Simulation summary

argutite (GeO2) was studied in HSE06, where its computed direct gap Eg^dir equals 3.74 eV. When it is measured, the band gap is 4.68 eV (rutile, 10 K, optical absorption). Within r2SCAN+U, CoAuO2 (space group R-3m, no. 166) (spin polarization neglected) is found to have a computed direct gap Eg^dir of 1.58 eV. Within r²SCAN, NbMoSi4 (space group P6422) is found to have an atomic volume of 14 Å3/atom. Within r²SCAN, CuMnO3 (space group Pnma) is found to have a ΔEf of -1.4 eV per atom. Cu3Co3O8 (space group Pmm2) was studied in r²SCAN, where its atomic volume equals 10 Å3/atom. BaCa2F6 (space group C2/c, no. 15) was studied in r²SCAN, where its net magnetization equals 0.0 Bohr magnetons per atom. RbInTe2 (space group C2/c) was studied in PBE, where its atomic volume equals 44 Å3/atom. double perovskite Sr2CuWO6 was studied in r²SCAN, where its atomic volume equals 12 Å3/atom. As measured, it has a volume of 12.32 Å³/atom (diffraction). Within r²SCAN, Zr3Ti4Al2 (space group P6_3/mmc, no. 194) is found to have a crystal density of 5.04 g/cm^3, an energy above the convex hull of competing phases of 88 meV/atom, a cohesive energy per atom of 4.96 eV per atom and a Fermi-level density of states of 0.74 per eV per atom. Within HSE06, Tl4OCl2 (space group P4/mmm, no. 123) is found to have a computed band gap of 1.8 eV. VMnAs (space group P4/nmm, no. 129) was studied in r²SCAN, where its atomic volume equals 15 Å3/atom. When VMnAs (P4/nmm) is measured, the volume is 14.97 Å³/atom (diffraction). Within r²SCAN, cubic double perovskite Ba2ZnWO6 is found to have a crystal density of 7.67 g/cm^3, an energy above the convex hull of competing phases of -17 meV/atom and a cohesive energy per atom of 5.76 eV per atom. Within r²SCAN, Fe2GaGe2 (space group C2/m, no. 12) is found to have a largest site-resolved magnetic moment of 2.33 μB, a saturation magnetic polarisation Js of 0.00 T, a magnitude of the spin polarisation P at the Fermi energy of 0.0 % and a magnetic energy difference ΔE = E_other − EFM (lowest-energy other order) of -55 meV per magnetic atom. Within r2SCAN+rVV10, orthorhombic LiO2 is found to have a K0 of 58 GPa. Within r²SCAN, TaCo2Ir (space group P4/mmm) is found to have a largest site-resolved magnetic moment of 1.04 μB, a saturation magnetic polarisation Js of 0.36 T, a magnitude of the spin polarisation P at the Fermi energy of 63 % and a magnetic energy difference ΔE = E_other − EFM (lowest-energy other order) of 18 meV per magnetic atom. Sr2MnO2(BO3) (space group Ima2) was studied in r2SCAN+U, where its crystal density equals 4.92 g/cm^3 and its energy above the convex hull of competing phases equals 37 meV/atom.